Simulation summary

PET-MAD-S 1.6 (machine-learned potential) run on HfZrNbN3 (Imm2) (remark: without LO-TO splitting) finished: highest Γ-point phonon frequency = 526 1/cm
PBEsol run on Na3CaYSe4 (P-43m) (remark: without LO-TO splitting) finished: highest Γ-point phonon frequency = 263 1/cm
SevenNet-l3i5 (machine-learned potential) run on CsCl-type ruthenium aluminide, [001] axis strained uniaxially by +2.4% (remark: without LO-TO splitting) finished: highest Γ-point phonon frequency = 237 1/cm
PBE+D3(BJ) run on W2S3Se (P3m1), -2.4% biaxial strain in the (0001) plane (remark: without LO-TO splitting) finished: highest Γ-point phonon frequency = 441 1/cm
PBEsol run on ordered In0.5Ga0.5S (P4/mmm) (remark: without LO-TO splitting) finished: highest Γ-point phonon frequency = 255 1/cm
GFN1-xTB (tight binding) run on ordered In0.5Ga0.5N (P3m1), [0001] axis strained uniaxially by +2.4% (remark: without LO-TO splitting) finished: highest Γ-point phonon frequency = 449 1/cm
PBE run on zirconium(IV) sulfide (ZrS2), two-dimensional (2D) nanosheet (remark: without LO-TO splitting) finished: highest Γ-point phonon frequency = 334 1/cm
LDA run on hexagonal-diamond germanium (P63/mmc), -2.4% (10-10) biaxial strain (remark: doubtful: the k-mesh, or the interpolation on it, may be too coarse; without LO-TO splitting) finished: highest Γ-point phonon frequency = 305 1/cm [experiment: unstrained Ge (4-layer polytype, P63/mmc): highest zone-centre phonon 299 cm⁻¹ (powder, Raman)]
PET-OMAD-S (machine-learned potential) run on PtInAl (F-43m) (remark: without LO-TO splitting) finished: highest Γ-point phonon frequency = 221 1/cm
PET-OMat-S (machine-learned potential) run on alpha-cobalt (remark: without LO-TO splitting) finished: highest Γ-point phonon frequency = 264 1/cm
r2SCAN run on ordered Ga0.5Al1.5O3 (R3), +1.5% (0001) biaxial strain (remark: without LO-TO splitting) finished: highest Γ-point phonon frequency = 723 1/cm
SevenNet-0+D3(BJ) (machine-learned potential) run on BC2N (Pmm2), -2.25% (100) biaxial strain (remark: without LO-TO splitting) finished: highest Γ-point phonon frequency = 1183 1/cm